According to HSE06, a neutral Ni-on-Ga antisite (site 3 of 3) in Ca2Ni3CuGa4 (space group P-4m2) (30-atom cell) has a DOS near EF (about ±0.4 eV) of 0.383 states/eV per atom.
At the r2SCAN level, FeV3Ti2 (space group R-3m, no. 166) shows a DOS near EF (about ±0.4 eV) of 1.038 states/eV per atom.
At the SCAN+rVV10 level, Hf2Zr3BN4 (space group C2/m) shows a DOS near EF (about ±0.4 eV) of 0.253 states/eV per atom.
According to PBEsol, HfZrTi2Si8 (space group Pm) has a DOS near EF (about ±0.4 eV) of 0.277 states/eV per atom.
At the AM05 level, ordered Ta0.125Nb0.875P (space group Cmm2, no. 35) shows a DOS near EF (about ±0.4 eV) of 0.250 states/eV per atom.
According to mBEEF, a neutral Nb vacancy in Ti2TaNbC4 (space group Pmmm) (32-atom cell) has a DOS near EF (about ±0.4 eV) of 0.258 states/eV per atom.
At the MS-PBEl level, the Mg_{i}⁰ defect in Ir4MgSr2Sb3 (space group P-4m2, no. 115) (30-atom cell) shows a DOS near EF (about ±0.4 eV) of 0.477 states/eV per atom.
At the r2SCAN level, the V_{Ga}⁰ defect (next to 2 Ag, 8 Ga and 2 Sn) in SnGa6Ag (space group P4/mmm, no. 123) (32-atom cell) shows a DOS near EF (about ±0.4 eV) of 0.398 states/eV per atom.
At the r2SCAN level, a neutral Ta vacancy (site 3 of 3) in Ta3Nb2TiC6 (space group P1) (24-atom cell) shows a DOS near EF (about ±0.4 eV) of 0.262 states/eV per atom.
According to HISS, L10 PtCo (space group P4/mmm, no. 123) (remark: doubtful: the cell isn't fully relaxed) has a DOS near EF (about ±0.4 eV) of 0.551 states/eV per atom, an electron spin polarization in an energy window around EF of -70.00 % and a maximum site-projected spin moment of 2.297 Bohr magnetons. In the lab, PtCo (P4/mmm) shows an ordered moment of 1.7 μB (for Co, on a powder).
According to r2SCAN, the Al_{Ge}⁰ defect in Al3CuZr3Ge2 (space group P-62m, no. 189) (27-atom cell) has a DOS near EF (about ±0.4 eV) of 0.349 states/eV per atom.
According to r2SCAN+D4, a neutral Sr interstitial in Sr2CaAg2Al7 (space group C2/m) (36-atom cell) has a DOS near EF (about ±0.4 eV) of 0.365 states/eV per atom.
At the optB88-vdW level, the In_{Pd} defect in PdSr2Ba3 (space group Immm, no. 71) (25% In) shows a DOS near EF (about ±0.4 eV) of 1.111 states/eV per atom.
At the PBEsol level, the Zr_{Au} defect in A15 AuNb3 (12.5% Zr) shows a DOS near EF (about ±0.4 eV) of 1.116 states/eV per atom.
At the OFR2 level, the Ag_{Pd} defect (site 2 of 2) in NiPd4Co3 (space group P-6m2, no. 187) (25% Ag) shows a DOS near EF (about ±0.4 eV) of 1.022 states/eV per atom, an electron spin polarization in an energy window around EF of -66.07 %, a total spin magnetic moment of the cell of 7.207 Bohr magnetons and a maximum site-projected spin moment of 1.961 Bohr magnetons.
At the HSE06 level, In7Pd3 (space group Im-3m, no. 229) shows a DOS near EF (about ±0.4 eV) of 0.189 states/eV per atom.
According to r2SCAN, the V_{Nb}⁰ defect in Co3IrNb2 (space group P6_3/mmc, no. 194) (36-atom cell) (remark: doubtful: the cells may be in different spin or electronic states, so their differences needn't come from the stated change) has a DOS near EF (about ±0.4 eV) of 1.111 states/eV per atom and a total spin magnetic moment of the cell of 27.89 Bohr magnetons.
At the r2SCAN+D3(BJ)-ATM level, the N_{S} defect in Hf2CS (space group R3m, no. 160) (25% N) shows a DOS near EF (about ±0.4 eV) of 0.206 states/eV per atom.
At the PBEsol level, the Ag_{Pd} defect (site 1 of 2) in AuPd5Sr8 (space group I-4, no. 82) (10% Ag) shows a DOS near EF (about ±0.4 eV) of 0.491 states/eV per atom.
At the MS1 level, Ni2In3 (space group P-3m1) shows a DOS near EF (about ±0.4 eV) of 0.334 states/eV per atom.
At the r2SCAN level, the V_{W}⁰ defect in WTiCrN3 (space group P3m1, no. 156) (24-atom cell) shows a DOS near EF (about ±0.4 eV) of 0.608 states/eV per atom.
At the PBEsol level, the Ga_{Ge} defect (8-fold site) in Sr5Ge3 (space group I4/mcm, no. 140) (1 in 12) (remark: doubtful: it relaxed to a cell whose proportions differ from the given one's by over 8%) shows a DOS near EF (about ±0.4 eV) of 0.625 states/eV per atom.
According to HSE06, the v_{V}⁰ defect in vanadium(II) sulfide (space group P-6m2, no. 187) (36-atom cell) has a DOS near EF (about ±0.4 eV) of 0.500 states/eV per atom.
According to r2SCAN, the S_{P} defect (site 1 of 4) in CrSi4P4 (space group P1, no. 1) (1 in 16) has a DOS near EF (about ±0.4 eV) of 0.198 states/eV per atom, a total spin magnetic moment of the cell of 7 Bohr magnetons and a maximum site-projected spin moment of 2.341 Bohr magnetons.
According to r2SCAN, a neutral H interstitial in Mg2Ni3In3 (space group P63/mcm) (32-atom cell) has a DOS near EF (about ±0.4 eV) of 0.333 states/eV per atom.
At the PBEsol level, the Li_{Ag} defect in Al7Ag (space group Fm-3m, no. 225) (1 in 4) shows a DOS near EF (about ±0.4 eV) of 0.372 states/eV per atom.
According to OFR2, the Zn_{Ta} defect in α-ditantalum carbide (space group P-3m1, no. 164) (1 in 18) has a DOS near EF (about ±0.4 eV) of 0.320 states/eV per atom.
At the r2SCAN+D3(BJ) level, the V_{S}⁰ defect (site 4 of 4) in MoW2ZrS8 (space group Cm, no. 8) (24-atom cell) (remark: doubtful: the average over energy may be far from the value at the Fermi level itself, and can even change the other way) shows a DOS near EF (about ±0.4 eV) of 0.249 states/eV per atom.
According to optB88-vdW, Zr substituting for Ta in Ta2Au (space group Fmmm) (8.33% Zr) has a DOS near EF (about ±0.4 eV) of 0.702 states/eV per atom.
At the HSE06 level, the V_{Si}⁰ defect (site 2 of 2) in Pd4Pt2GeSi2 (space group P1, no. 1) (27-atom cell) shows a DOS near EF (about ±0.4 eV) of 0.270 states/eV per atom.
According to r2SCAN+SOC, Au substituting for Pd in Ti3PdAl2 (space group Cmmm) (1 in 6) has a DOS near EF (about ±0.4 eV) of 0.924 states/eV per atom.
According to vdW-DF-cx, ZrTiSe2Te2 (space group P3m1) has a DOS near EF (about ±0.4 eV) of 0.383 states/eV per atom.